DFT results

We ran GGA-PBEsol on La2CF (R-3m) and found that its energy of formation is -1.49 eV/atom. We ran rev-vdW-DF2 on HfZrTi2Ge4 (Pmm2) (superlattice with 1/1 periodicity) and found that its energy of formation is -0.49 eV/atom. We ran PET-OMAD-S (machine-learned potential) on W3Mo (P2/m) and found that its energy of formation is 0.00 eV/atom. We ran GGA-PBE on CuGaSeS (I2_12_12_1) (superlattice with 1/1 periodicity) and found that its energy of formation is -0.53 eV/atom. When a 2D sheet of SnBiSbTe4 is calculated with r²SCAN (remark: doubtful: it includes the strain energy of another functional's geometry), the energy of formation is -0.21 eV/atom. Experiment gives PtSi (Pnma) a formation enthalpy of -120 kJ/mol (298.15 K). When MnP-type PtSi is calculated with PET-MAD-S 1.6 (machine-learned potential), the energy of formation is -0.69 eV/atom. We ran MACE-MPA-0 (machine-learned potential) on Al3Ga3P2As4 (P-4m2) (superlattice with 1/1 periodicity) and found that its energy of formation is -0.45 eV/atom. We ran GGA-PBE on Li2HfTa (Pmm2) (remark: doubtful: it includes the strain energy of another functional's geometry) and found that its energy of formation is 0.37 eV/atom.